Computed values

optB88-vdW predicts that W2Se3Te [P3m1] (+1.5% biaxial strain in the (0001) plane) has a strain-induced change in total energy of 6.122 meV/atom and an average in-plane normal stress (+ tensile, − compressive) of 2.795 GPa.
SOGGA predicts that SrCaZn2Cl8 [I-4] has a calculated bandgap of 4.41 eV.
GGA-PBEsol gives Bi2Sb4O8Se [P-1] a lowest optical phonon frequency at Γ (imaginary shown as negative) of 59.91 cm⁻¹, a mean electronic dielectric constant ε∞ of 7.431 and an orientationally averaged refractive index in the long-wavelength limit of 2.726.
DFT-LDA predicts that Pt2Se3Te [P3m1] ([1-100] axis strained by +2%, remaining dimensions unchanged) has a D(E) averaged from about 0.2 eV below to about 0.2 eV above EF of 0.321 states/eV per atom.
r2SCAN0+SOC gives InGa3As2Sb2 [R3m] ((11-20) biaxial strain, ε = -1.5%) a mean atomic volume of 26.2 Å^3/atom.
MACE-MPA-0+D3(BJ) (machine-learned potential) gives Cd4HgSe5 [R3m] (under 4 GPa) (remark: without LO-TO splitting) a highest-frequency Γ mode without LO–TO splitting of 211 cm⁻¹.
GGA-PBEsol gives NiGa2Se4 [I-42m] a formation energy from the elements of -0.39 eV atom⁻¹.
r2SCAN+SOC gives Cd2ZnSe2Te [I-4m2] an electron band mass of 0.09 m_e.
r²SCAN gives ScIrGa2 [Cmcm] (under 1.5 GPa) a D(E) averaged from about 0.2 eV below to about 0.2 eV above EF of 0.543 states/eV per atom.
GGA-PBEsol gives MoPd3 [R-3m] ([1-100]–[11-20] shear strain: +6.75%) a D(E) averaged from about 0.2 eV below to about 0.2 eV above EF of 0.960 states/eV per atom, a mean Fermi velocity ⟨vF⟩ of 4.123 10⁵ m/s, a strain-induced change in total energy of 10.44 meV/atom and a stress in shear of 3.782 GPa.
HSE gives Ga2SSe2 [Cc] a calculated bandgap of 2.62 eV.
vdW-DF3-opt2 gives NbIrRhPt [Pmmm] a formation energy from the elements of -0.61 eV atom⁻¹.
GGA-PBEsol gives ZrNbSb [I4/mmm] a lowest optical phonon frequency at Γ (imaginary shown as negative) of 88.78 cm⁻¹.
PET-OMAD-S (machine-learned potential) predicts that Ag2Au4In [Cm] has a transverse wave speed cT in a polycrystalline solid of 1.312 km s⁻¹ and a Debye temperature from elastic wave velocities of 170.8 K.
r2SCAN+D3(BJ) gives HfSSe [P3m1] (under 1 GPa) a calculated bandgap of 0.61 eV.
HSE predicts that YSc3InN5 [Imm2] has a cell parameter a of 3.253 Å, a unit cell dimension b of 4.613 Å, a lattice parameter c of 16.26 Å, a mass density of 5.560 g/cm³ and an average distance from each atom to its closest neighbor of 2.264 Å.
r2SCAN+SOC predicts that Mo2Ru4IrAl [R-3m] has a mean atomic volume of 14.3 Å^3/atom.
SG4 predicts that BaRh2Sb [R-3m] has a D(E) averaged from about 0.2 eV below to about 0.2 eV above EF of 0.422 states/eV per atom and a mean Fermi velocity ⟨vF⟩ of 4.223 10⁵ m/s.
r²SCAN gives 2H delafossite CuAlO2 ((11-20) biaxial strain, ε = -1.2%) (remark: without LO-TO splitting) a highest-frequency Γ mode without LO–TO splitting of 880 cm⁻¹. When unstrained CuAlO2 (delafossite, R-3m) is measured, the highest zone-centre phonon is 767 cm⁻¹ (powder, Raman spectroscopy).
r²SCAN gives zinc-blende GaSb [F-43m] (+1.2% biaxial strain in the (111) plane) a cell parameter a of 6.172 Å, a mass density of 5.411 g/cm³, an average distance from each atom to its closest neighbor of 2.658 Å, a minimum first-shell coordination distance d_min of Ga of 2.658 Å, a maximum distance from Ga to its first-shell neighbors of 2.677 Å and a perpendicular strain ε⊥ along the (111) normal of -0.534 %. Measurements on unstrained GaSb (F-43m) find a density of 5.61 g/cm³ (300 K). Measurements on unstrained GaSb (zincblende, F-43m) find a = 6.12 Å (293 K).
GGA-PBEsol gives TaIrRhNi [Pmmm] a mean atomic volume of 13.7 Å^3/atom.
r²SCAN gives B1 PbTe (+2.4% axial strain in the [111] direction) (remark: doubtful) a mean electronic dielectric constant ε∞ of 22.49 and an orientationally averaged refractive index in the long-wavelength limit of 4.742. Measurements on unstrained PbTe (Fm-3m) find a refractive index of 5.5 (infrared). Measurements on unstrained PbTe (cubic, Fm-3m) find an electronic permittivity of 33.4 (300 K).
r²SCAN predicts that Sn2GeSiAs4 [I-42m] has a lowest optical phonon frequency at Γ (imaginary shown as negative) of 54.29 cm⁻¹.
DFT-LDA gives MnPtO4 [P-1] a net magnetization of 0.00 μB per atom.
M06-HF predicts that Tl2AgIrCl6 [P-3m1] (using the Cs2AgIrCl6 cell parameters) has a calculated Eg (direct) of 9.420 eV.
GGA-PBEsol predicts that CaAu2In2 [I4/mmm] (remark: without LO-TO splitting) has a highest-frequency Γ mode without LO–TO splitting of 158 cm⁻¹.
r²SCAN predicts that β-MoB [Cmcm] (+3.6% biaxial strain in the (100) plane) has a lowest optical phonon frequency at Γ (imaginary shown as negative) of 180.5 cm⁻¹.
DD-r2SCANH gives SrBi2O4 [C2/m] a calculated bandgap of 4.55 eV.
HSE predicts that Pt2Cl5F3 [Cm] has a formation energy from the elements of -0.74 eV atom⁻¹.
GGA-PBEsol gives ScGeS [P4/nmm] a mass density of 4.714 g/cm³, an average distance from each atom to its closest neighbor of 2.589 Å, a cell parameter a of 3.581 Å, a lattice parameter c of 8.219 Å and a mean bond length between the Sc site and its 9 nearest neighbours of 2.807 Å.
GGA-PBEsol predicts that TaNbN2 [Pmma] has a D(E) averaged from about 0.2 eV below to about 0.2 eV above EF of 0.188 states/eV per atom, a Hill shear modulus of 220.3 GPa, a Hill Young's modulus EH of 547.1 GPa, a Hill-averaged Poisson ratio of 0.242, a longitudinal sound velocity vl (polycrystalline) of 7.339 km s⁻¹ and a transverse wave speed cT in a polycrystalline solid of 4.283 km s⁻¹.
DFT-LDA gives ScY2Ga2N5 [R3m] an electron band mass of 0.21 m_e.